Simulation summary

| crystal | symmetry | case | functional | volume [Å^3/atom] | experiment |
|---|---|---|---|---|---|
| MgHgS2 | Cm | - | PET-OMAD-S (machine-learned potential) | 22 | - |
| ZrTe | P-6m2 | +2.4% biaxial strain in the (10-10) plane | rSCAN | 25 | unstrained ZrTe (P-6m2): volume 23.68 Å³/atom (diffraction) |
| InAlGa2As4 | Cm | - | HSE06 | 24 | - |
| MgCN2 | R-3m | +0.5% biaxial strain in the (11-20) plane | HSE06 | 11 | - |